DFT results

According to DFT-PBE, In<sub>2</sub>AlSb<sub>3</sub> (indium aluminum antimonide) [P3m1, trigonal] has a density of 5.034 g/cm³, a mean distance to the nearest neighbour of 2.776 Å, a lattice constant a of 4.588 Å, a lattice constant c of 11.25 Å and a mean distance from the Sb site to its 4 nearest neighbours of 2.812 Å.
According to r2SCAN+rVV10, zinc-blende ZnSe (remark: doubtful: it includes the strain energy of another functional's geometry) has a formation energy of -0.8 eV per atom. Experimentally, ZnSe (F-43m) has a formation enthalpy of -163 kJ/mol, or -0.845 eV/atom (298 K).
According to GFN1-xTB (tight binding), In<sub>6</sub>P<sub>5</sub>As [C222, orthorhombic] (biaxially strained by -1.6% in the (001) plane) has a lowest optical phonon at the zone centre (negative if imaginary) of 41.37 cm⁻¹.
At the DFT-HSE06 level, CdCl2-type NiCl2 [R-3m] (+2% biaxial strain in the (0001) plane, other dimensions held) shows a calculated band gap of 4.1 eV. Measurements on unstrained NiCl2 (R-3m) find a band gap of 4.7 eV (single crystal, 100 K, photoconductivity).
According to DFT-PBE, FeNiSi<sub>4</sub> (iron nickel silicide) [P4/mmm, tetragonal] has a formation energy of -0.4 eV per atom.
According to GW (G0W0 from PBE), SnSi<sub>7</sub> (tin silicide) [P-43m, cubic] has a calculated band gap of 0.7 eV.
According to LAK, WO<sub>3</sub> (tungsten oxide) [Pm-3m, cubic] (remark: without LO-TO splitting) has a highest zone-center phonon frequency of 588 cm⁻¹.
At the DFT-PBE level, Hf<sub>2</sub>SnGeO<sub>8</sub> [Immm, orthorhombic] (under biaxial strain of +1% in the (100) plane, other dimensions fixed) shows a calculated smallest direct gap of 1.967 eV.
At the PBE+D3(BJ) level, demicheleite-(Cl) (BiSCl) [Pnma, orthorhombic] (biaxially strained by -1% in the (001) plane) shows a mean electron effective mass of 0.70 electron masses.
At the PET-OMat-S (machine-learned potential) level, GaBNP [P3m1, trigonal] shows a bulk modulus of 148 GPa.
According to DFT-PBE, LaPt<sub>3</sub>B (lanthanum platinum boride) [P6/mmm, hexagonal] has a formation energy of -0.7 eV per atom.
At the DFT-PBEsol level, CdMg<sub>2</sub>CoO<sub>4</sub> (cadmium magnesium cobalt oxide) [Pm, monoclinic] shows a net magnetic moment of 0.4 μB per atom.
According to DFT-PBE, CdZnGa<sub>4</sub>O<sub>8</sub> (cadmium zinc gallium oxide) [F-43m, cubic] (remark: doubtful) has a hole mass (harmonic mean over directions) of 1.943 m_e.
According to DFT-PBEsol, Zn<sub>2</sub>HgSeTe<sub>2</sub> [I-4m2, tetragonal] (in the Cd<sub>2</sub>HgSeTe<sub>2</sub> lattice) has a calculated band gap of 0.0 eV.
At the DFT-PBE level, MgHg<sub>2</sub>SeTe<sub>2</sub> [P3m1, trigonal] shows a lowest optical phonon at the zone centre (negative if imaginary) of 18.04 cm⁻¹.
At the DFT-PBEsol level, LaLuO<sub>3</sub> (lanthanum lutetium oxide) [P3m1, trigonal] shows a formation energy of -3.5 eV per atom.
According to DFT (LDA), Y<sub>5</sub>GaN<sub>6</sub> (yttrium gallium nitride) [P-6m2, hexagonal] (remark: doubtful) has a mean electron effective mass of 0.37 electron masses.
According to DFT-r2SCAN, InGa3N3As [Cm] has a density of states within about 0.2 eV of the Fermi level of 0.063 states/eV per atom.
According to optB88-vdW, Cd<sub>4</sub>S<sub>3</sub>Se [P3m1, trigonal] (biaxially strained by -1.5% in the (0001) plane) has a calculated smallest direct gap of 0.585 eV.
According to revPBE, ScAlO<sub>3</sub> (scandium aluminum oxide) [R32, rhombohedral] has a calculated smallest direct gap of 4.398 eV.
At the MACE-MPA-0+D3(BJ) (machine-learned potential) level, Y<sub>2</sub>AlInN<sub>4</sub> (yttrium aluminum indium nitride) [R3m, rhombohedral] shows a formation energy of -1.1 eV per atom.
At the DFT-PBEsol level, Cu [Fm-3m] shows a density of states within about 0.2 eV of the Fermi level of 0.296 states/eV per atom, a mean Fermi velocity of 10.97 10⁵ m/s, a shear modulus (Hill average) of 59.17 GPa, a Young's modulus (Hill average) of 158.7 GPa, an elastic constant C11 of 206.3 GPa and an elastic constant C12 of 145.9 GPa. Experimentally, it has a shear modulus of 48.3 GPa (fcc), a Young's modulus of 130 GPa (fcc, 298 K), a C11 of 168.3 GPa (fcc) and a C12 of 123.9 GPa (single crystal, 298 K).
At the DFT-PBEsol level, ScTaGe<sub>2</sub>Te<sub>2</sub> [P4mm, tetragonal] shows a volume of 20 Å³ per atom.
At the HSE06@PBE level, Na<sub>2</sub>KS<sub>3</sub> (sodium potassium sulfide) [Amm2, orthorhombic] (uniaxial strain ε = +2.25% along [100]) shows a calculated smallest direct gap of 2.655 eV.
At the rSCAN level, SnO2 [P42/nmc] shows a calculated band gap of 1.8 eV. In the lab, SnO2 (P42/mnm) shows a band gap of 3.5 eV (approximate).
According to DFT (LDA), intermetallic MnFe<sub>6</sub>Co [P4/mmm, tetragonal] (P4/mmm site ordering, fraction of unlike pairs = 100%) has a net magnetic moment of 2.0 μB per atom.
At the DFT (LDA) level, WReS<sub>3</sub>Te [P3m1, trigonal] (remark: doubtful: it includes the strain energy of another functional's geometry) shows a formation energy of -0.4 eV per atom.
According to PET-OMAD-S+D3(BJ) (machine-learned potential), GaAlNP [P3m1, trigonal] (biaxially strained by +1% in the (0001) plane) has an energy relative to the unstrained cell of 1.943 meV/atom and a mean in-plane stress, positive in tension of 2.116 GPa.
At the DFT (LDA) level, a two-dimensional structure of CrCl<sub>3</sub> (chromium chloride) (-1.5% in-plane biaxial strain) shows a net magnetic moment of 0.8 μB per atom.
At the revPBE level, a two-dimensional structure of HfS<sub>2</sub> (hafnium sulfide) (uniaxially strained by +2% along a shortest lattice vector) shows a calculated band gap of 1.3 eV.
According to DFT-HSE06, SiGe [Pm, monoclinic] has a calculated band gap of 1.1 eV. Experimentally, Si0.5Ge0.5 (alloy, amorphous) has an optical gap of 1.45 eV (film, hydrogenated a-Si,Ge:H, about 50 at.% Ge, glow discharge, Tauc plot).
At the DFT-r2SCAN level, YLuTa2O8 [C2] shows a hole mass (harmonic mean over directions) of 1.852 m_e.